DFT results

zinc blende gallium phosphide was studied in DFT-LDA, where its mean atomic volume equals 20.1 Å^3/atom. Experimentally, GaP (F-43m) has a volume of 20.24 Å³/atom (diffraction).

Within DFT (PBEsol), BN (F-43m) is found to have a bulk modulus of 387 GPa. Measurements on BN (F-43m) find a bulk modulus of 369 GPa (cubic).

Ta (Im-3m) was studied in DFT (PBE), where its mean density of states in a window of roughly ±0.4 eV centred on EF equals 1.315 states/eV per atom.

Within mBJ, zinc blende Si0.5Ge0.5 (at 0.5 GPa) is found to have a CBM effective mass of 0.29 m_e.

Cu2LiZn (Fm-3m, #225) was studied in DFT (PBEsol) (remark: without LO-TO splitting), where its ω_max(Γ) equals 431 cm-1.

rock-salt CsF (Fm-3m) was studied in DFT (PBE), where its directional harmonic mean hole mass ⟨1/mh*⟩⁻¹ equals 2.179 m_e, its G_VRH equals 9.54 GPa, its Hill-averaged Young's modulus equals 24.83 GPa, its elastic stiffness coefficient c11 equals 37.52 GPa and its elastic stiffness coefficient c12 equals 12.58 GPa. Experimentally, CsF (Fm-3m) has a shear modulus of 9.61 GPa (NaCl structure, polycrystal, 298 K, Voigt-Reuss-Hill average of single-crystal constants, from single-crystal elastic constants), a Young's modulus of 25.41 GPa (NaCl structure, polycrystal, 298 K, Voigt-Reuss-Hill average of single-crystal constants, from single-crystal elastic constants), a C11 of 44.06 GPa (NaCl structure, single crystal, 298 K, adiabatic, ultrasonic) and a C12 of 15.4 GPa (rocksalt).

Within DFT (PBEsol), S2TlY (R-3m, #166) is found to have a Debye temperature from elastic constants of 252.3 K.

Sr2PdO3 (Immm) was studied in LAK, where its calculated E_gap equals 0.69 eV.

3C-silver was studied in WC, where its average band velocity magnitude at EF equals 14.12 10⁵ m/s.

B2 OsTi (Pm-3m, #221) was studied in rev-vdW-DF2, where its mean density of states in a window of roughly ±0.2 eV centred on EF equals 0.215 states/eV per atom, its G_VRH equals 139.3 GPa, its Hill-averaged Young's modulus equals 353.6 GPa, its elastic stiffness coefficient c11 equals 471.8 GPa, its elastic stiffness coefficient c12 equals 148.0 GPa and its elastic stiffness coefficient c44 equals 125.9 GPa.

Within DFT (PBEsol), hcp Cd (P63/mmc) (-1.5% biaxial strain in the (10-10) plane) is found to have an average band velocity magnitude at EF of 13.31 10⁵ m/s, a polarization-averaged intraband plasma energy of 8.239 eV, a ρ0λ averaged over transport directions of 10.93 10⁻¹⁶ Ω m² and a half-trace of the in-plane stress tensor (compression negative) of -2.046 GPa.

Y4Sb3P (Pm-3m) was studied in r2SCAN+rVV10 (remark: doubtful: it includes the strain energy of another functional's geometry), where its YSb–YP mixing energy (Fm-3m endmembers as reference) equals 81.71 meV per atom.